Computed values

DFT-r2SCAN gives rhombohedral indium gallium aluminum nitride In$_{3}$GaAlN$_{5}$ (space group #160) ((10$\bar{1}$0) plane strained biaxially by +1.5%) a unit-cell parameter c of 42.35 angstrom, a density ρ of 6.101 g/cm3, an average nearest-neighbor distance of 2.016 angstrom, a minimum distance from Ga to its nearest neighbors of 1.936 angstrom, a maximum distance from Ga to its first-shell neighbors of 2.052 angstrom and a lattice strain perpendicular to the (10$\bar{1}$0) planes of -1.199 %. DFT-r2SCAN predicts that delafossite YCuO$_{2}$ (space group #166) (+1% axial strain in the [11$\bar{2}$0] direction) has a unit-cell parameter c of 16.96 angstrom, a density ρ of 4.976 g/cm3, an average nearest-neighbor distance of 1.926 angstrom, a minimum distance from Y to its nearest neighbors of 2.280 angstrom, a maximum distance from Y to its first-shell neighbors of 2.290 angstrom and an average transverse strain of -0.242 %. Measurements on unstrained YCuO2 (delafossite, R-3m) find a = 3.533, c = 17.136 Å. DFT-r2SCAN gives rhombohedral potassium hexafluorophosphate (space group #148) a unit-cell parameter c of 7.026 angstrom, a density ρ of 2.949 g/cm3 and an average nearest-neighbor distance of 1.772 angstrom. When KPF6 (phase not stated) is measured, the density is 2.55 g/cm³ (298 K). DFT-r2SCAN gives rhombohedral potassium metaphosphate (space group #160) (remark: doubtful) a unit-cell parameter c of 8.517 angstrom. r²SCAN+D3(BJ) gives GaS (space group R-3m) (-2% uniaxial strain along [11-20]) a unit-cell parameter c of 23.25 angstrom, a density ρ of 3.977 g/cm3, an average nearest-neighbor distance of 2.316 angstrom, a minimum distance from S to its nearest neighbors of 2.316 angstrom, a maximum distance from S to its first-shell neighbors of 2.330 angstrom and an average transverse strain of 0.407 %. Measurements on unstrained GaS (3-layer polytype, R-3m) find a = 3.605, c = 23.45 Å (powder X-ray diffraction). Measurements on unstrained GaS (P63/mmc) find a density of 3.86 g/cm³ (298 K). DFT-r2SCAN predicts that ilmenite CdSnO3 (space group R-3) (+1.2% biaxial strain in the (10-10) plane) has a unit-cell parameter c of 15.20 angstrom, a density ρ of 7.035 g/cm3, an average nearest-neighbor distance of 2.091 angstrom, a minimum distance from Cd to its nearest neighbors of 2.232 angstrom, a maximum distance from Cd to its first-shell neighbors of 2.502 angstrom and a lattice strain perpendicular to the (10$\bar{1}$0) planes of -1.061 %. As measured, unstrained CdSnO3 (ilmenite, R-3) has a = 5.453, c = 14.96 Å (298 K). As measured, unstrained CdSnO3 (perovskite type, Pnma) has a density of 7.615 g/cm³ (X-ray cell volume). DFT-r2SCAN predicts that tetragonal Ba-Mg-Al compound BaMgAl$_{3}$ (space group #119) (+2% axial strain in the [100] direction) has a unit-cell parameter c of 11.72 angstrom, a density ρ of 3.160 g/cm3, an average nearest-neighbor distance of 2.906 angstrom, a minimum distance from Ba to its nearest neighbors of 3.553 angstrom, a maximum distance from Ba to its first-shell neighbors of 3.772 angstrom and an average transverse strain of -0.428 %. DFT-r2SCAN predicts that Zn2STe (space group R3m) (+1% biaxial strain in the (10-10) plane) has a unit-cell parameter c of 20.18 angstrom, a density ρ of 4.975 g/cm3, an average nearest-neighbor distance of 2.422 angstrom, a minimum distance from Zn to its nearest neighbors of 2.335 angstrom, a maximum distance from Zn to its first-shell neighbors of 2.658 angstrom and a lattice strain perpendicular to the (10$\bar{1}$0) planes of -0.730 %. DFT-r2SCAN gives rhombohedral potassium lutetium indium bromide KLuIn$_{2}$Br$_{6}$ (space group #146) (remark: doubtful: two programs disagree under PBEsol) a unit-cell parameter c of 19.66 angstrom. r²SCAN+D3(BJ) predicts that rhombohedral nickel monotelluride (space group #166) (+2% axial strain in the [1$\bar{1}$00] direction) (remark: doubtful) has a unit-cell parameter c of 19.75 angstrom. DFT-HSE06 gives tetragonal NaLiTeO$_{4}$ (space group #82) (+1.6% axial strain in the [110] direction) (remark: doubtful: two programs disagree under PBEsol) a unit-cell parameter c of 7.995 angstrom. DFT-r2SCAN gives rhombohedral barium metatitanate (space group #160) (-1.6% axial strain in the [1$\bar{1}$00] direction) a unit-cell parameter c of 6.994 angstrom, a density ρ of 6.004 g/cm3, an average nearest-neighbor distance of 2.066 angstrom, a minimum distance from O to its nearest neighbors of 1.874 angstrom, a maximum distance from O to its first-shell neighbors of 1.945 angstrom and an average transverse strain of 0.476 %. Experimentally, unstrained BaTiO3 (R3m) has a = 5.654, c = 6.954 Å (diffraction). Experimentally, unstrained BaTiO3 (phase not stated) has a density of 6.011 g/cm³ (annealed commercial powder, X-ray diffraction). r²SCAN+rVV10 gives rhombohedral Ge$_{2}$SeTe (space group #160) (-1.5% axial strain in the [1$\bar{1}$00] direction) a unit-cell parameter c of 24.08 angstrom, a density ρ of 5.466 g/cm3, an average nearest-neighbor distance of 2.660 angstrom, a minimum distance from Ge to its nearest neighbors of 2.584 angstrom, a maximum distance from Ge to its first-shell neighbors of 2.754 angstrom and an average transverse strain of 0.592 %. DFT-r2SCAN gives tetragonal La-Au-Ga compound LaAuGa$_{6}$ (space group #123) ((100) plane strained biaxially by -1%) a unit-cell parameter c of 7.633 angstrom, a density ρ of 8.027 g/cm3, an average nearest-neighbor distance of 2.640 angstrom, a minimum distance from Au to its nearest neighbors of 2.620 angstrom, a maximum distance from Au to its first-shell neighbors of 2.648 angstrom and a lattice strain perpendicular to the (100) planes of 1.106 %. DFT-PBEsol predicts that monoclinic RbNaI$_{2}$O$_{6}$ (space group #6) (remark: doubtful) has a unit-cell parameter c of 6.439 angstrom. DFT-r2SCAN predicts that moissanite-6H (carborundum) ((10$\bar{1}$0) plane strained biaxially by -0.5%) has a unit-cell parameter c of 15.03 angstrom, a density ρ of 3.249 g/cm3, an average nearest-neighbor distance of 1.879 angstrom, a minimum distance from Si to its nearest neighbors of 1.878 angstrom, a maximum distance from Si to its first-shell neighbors of 1.886 angstrom and a lattice strain perpendicular to the (10$\bar{1}$0) planes of 0.155 %. Experimentally, unstrained SiC (6H, P63mc) has a = 3.08, c = 15.12 Å (298 K) and a density of 3.21 g/cm³ (calculated from cell, X-ray). DFT-r2SCAN predicts that rhombohedral potassium silver fluoride KAgF$_{6}$ (space group #166) has a unit-cell parameter c of 7.164 angstrom, a density ρ of 3.646 g/cm3, an average nearest-neighbor distance of 2.013 angstrom, a minimum distance from Ag to its nearest neighbors of 1.891 angstrom and a maximum distance from Ag to its first-shell neighbors of 1.891 angstrom. DFT-r2SCAN predicts that tetragonal Ca-Zn-Ga compound Ca$_{3}$Zn$_{2}$Ga (space group #123) ((100) plane strained biaxially by +1%) has a unit-cell parameter c of 11.21 angstrom, a density ρ of 3.601 g/cm3, an average nearest-neighbor distance of 3.171 angstrom, a minimum distance from Ga to its nearest neighbors of 3.176 angstrom, a maximum distance from Ga to its first-shell neighbors of 3.176 angstrom and a lattice strain perpendicular to the (100) planes of -0.722 %. DFT-HSE06 gives tetragonal AgZnAsO$_{4}$ (space group #82) (remark: doubtful: two programs disagree under PBEsol) a unit-cell parameter c of 8.369 angstrom. DFT-HSE06 predicts that tetragonal AgCuCdSiTe$_{4}$ (space group #82) ((110) plane strained biaxially by +2%) has a unit-cell parameter c of 12.45 angstrom, a density ρ of 5.574 g/cm3, an average nearest-neighbor distance of 2.630 angstrom, a minimum distance from Te to its nearest neighbors of 2.546 angstrom, a maximum distance from Te to its first-shell neighbors of 2.914 angstrom and a lattice strain perpendicular to the (110) planes of -1.504 %. DFT-r2SCAN predicts that delafossite AgAlO2 (space group R-3m) (+0.8% biaxial strain in the (10-10) plane) has a unit-cell parameter c of 18.54 angstrom, a density ρ of 6.217 g/cm3, an average nearest-neighbor distance of 1.968 angstrom, a minimum distance from Ag to its nearest neighbors of 2.129 angstrom, a maximum distance from Ag to its first-shell neighbors of 2.129 angstrom and a lattice strain perpendicular to the (10$\bar{1}$0) planes of -0.390 %. As measured, unstrained AgAlO2 (R-3m) has a = 2.89, c = 18.27 Å. DFT-PBEsol predicts that trigonal indium manganese vanadium fluoride InMnVF$_{6}$ (space group #149) (remark: doubtful) has a unit-cell parameter c of 5.721 angstrom. DFT-PBEsol predicts that RbCeS2 (space group R-3m) (-1.2% uniaxial strain along [1-100]) has a unit-cell parameter c of 22.76 angstrom, a density ρ of 4.253 g/cm3, an average nearest-neighbor distance of 2.943 angstrom, a minimum distance from Rb to its nearest neighbors of 3.312 angstrom, a maximum distance from Rb to its first-shell neighbors of 3.318 angstrom and an average transverse strain of 0.283 %. As measured, unstrained RbCeS2 (R-3m) has a = 4.246, c = 22.8 Å (Guinier powder diffraction). DFT-r2SCAN predicts that Ti$_{2}$ZnN MAX phase (+2.4% axial strain in the [1$\bar{1}$00] direction) has a unit-cell parameter c of 13.24 angstrom, a density ρ of 5.511 g/cm3, an average nearest-neighbor distance of 2.252 angstrom, a minimum distance from N to its nearest neighbors of 2.066 angstrom, a maximum distance from N to its first-shell neighbors of 2.096 angstrom and an average transverse strain of -0.485 %. DFT-r2SCAN predicts that Y6MoO12 (space group R-3) (-1.5% uniaxial strain along [11-20]) has a unit-cell parameter c of 9.357 angstrom, a density ρ of 5.357 g/cm3, an average nearest-neighbor distance of 2.088 angstrom, a minimum distance from O to its nearest neighbors of 1.922 angstrom, a maximum distance from O to its first-shell neighbors of 2.293 angstrom and an average transverse strain of 0.486 %. DFT-r2SCAN gives chalcopyrite AgAlSe2 (space group I-42d) (+1% uniaxial strain along [100]) a unit-cell parameter c of 10.87 angstrom, a density ρ of 4.929 g/cm3, an average nearest-neighbor distance of 2.465 angstrom, a minimum distance from Ag to its nearest neighbors of 2.667 angstrom, a maximum distance from Ag to its first-shell neighbors of 2.669 angstrom and an average transverse strain of -0.412 %. Experimentally, unstrained AgAlSe2 (chalcopyrite, I-42d) has a = 5.968, c = 10.77 Å (298 K) and a density of 5.07 g/cm³ (X-ray). DFT-r2SCAN gives tetragonal Ti-Re-Ni compound Ti$_{3}$ReNi$_{2}$ (space group #123) (+1.5% axial strain in the [100] direction) a unit-cell parameter c of 8.708 angstrom, a density ρ of 8.826 g/cm3, an average nearest-neighbor distance of 2.616 angstrom, a minimum distance from Ni to its nearest neighbors of 2.586 angstrom, a maximum distance from Ni to its first-shell neighbors of 3.137 angstrom and an average transverse strain of -0.533 %. DFT-r2SCAN gives BeH2 (space group I-42d) (-2.4% uniaxial strain along [100]) a unit-cell parameter c of 6.087 angstrom, a density ρ of 0.774 g/cm3, an average nearest-neighbor distance of 1.423 angstrom, a minimum distance from H to its nearest neighbors of 1.422 angstrom, a maximum distance from H to its first-shell neighbors of 1.426 angstrom and an average transverse strain of 0.134 %. Experimentally, unstrained BeH2 (amorphous) has a density of 0.65 g/cm³ (298 K). DFT-HSE06 predicts that rhombohedral cesium lanthanum telluride CsLaTe$_{2}$ (space group #160) (-2.4% axial strain in the [11$\bar{2}$0] direction) has a unit-cell parameter c of 27.20 angstrom, a density ρ of 5.055 g/cm3, an average nearest-neighbor distance of 3.385 angstrom, a minimum distance from Cs to its nearest neighbors of 3.819 angstrom, a maximum distance from Cs to its first-shell neighbors of 3.899 angstrom and an average transverse strain of 0.635 %. DFT-HSE06 gives monoclinic Zr$_{2}$Te$_{3}$SeCl$_{4}$ (space group #8) (remark: doubtful: two programs disagree under PBEsol) a unit-cell parameter c of 8.117 angstrom. DFT-PBEsol predicts that BeMg2Zn2Te5 (space group R3m) (-2.4% uniaxial strain along [1-100]) has a unit-cell parameter c of 53.93 angstrom, a density ρ of 4.825 g/cm3, an average nearest-neighbor distance of 2.600 angstrom, a minimum distance from Te to its nearest neighbors of 2.423 angstrom, a maximum distance from Te to its first-shell neighbors of 2.782 angstrom and an average transverse strain of 0.707 %. DFT-HSE06 predicts that tetragonal CdZnSi$_{2}$As$_{4}$ (space group #82) ((100) plane strained biaxially by +1%) has a unit-cell parameter c of 11.09 angstrom, a density ρ of 4.801 g/cm3, an average nearest-neighbor distance of 2.420 angstrom, a minimum distance from Zn to its nearest neighbors of 2.504 angstrom, a maximum distance from Zn to its first-shell neighbors of 2.509 angstrom and a lattice strain perpendicular to the (100) planes of -0.933 %.